Simulation summary

We ran PBE on TiAsTe (space group Immm, No. 71) and found that its volume is 20.5 Å^3/atom. Experiment gives TiAsTe (Immm) a volume of 20.00 Å³/atom (153 K, diffraction).
We ran r²SCAN on Nb$_{6}$GaSn (space group Pm$\bar{3}$) and found that its volume is 17.9 Å^3/atom.
We ran HSEsol on K$_2$S$_2$ (space group P$\bar{6}$2m, No. 189) and found that its volume is 29.6 Å^3/atom.
When Pt$_2$USi$_2$ (space group P4/nmm, No. 129) is calculated with PBE, the volume is 17.6 Å^3/atom. In experiments on it, the volume is 17.07 Å³/atom (diffraction).
When MnLiO$_2$ (space group P2$_1$/m, No. 11) is calculated with r2SCAN+U+rVV10, the volume is 9.1 Å^3/atom. When MnLiO2 (Pmmn) is measured, the volume is 9.23 Å³/atom (diffraction).
We ran r2SCAN+rVV10 on ScCuKSe$_3$ (space group Cmcm, No. 63) and found that its volume is 23.7 Å^3/atom.
We ran r2SCAN+rVV10 on Hf(CN2)2 (space group P2/m) and found that its volume is 14.6 Å^3/atom.
When BrF (space group Cmc21) is calculated with r2SCAN+rVV10, the volume is 22.0 Å^3/atom.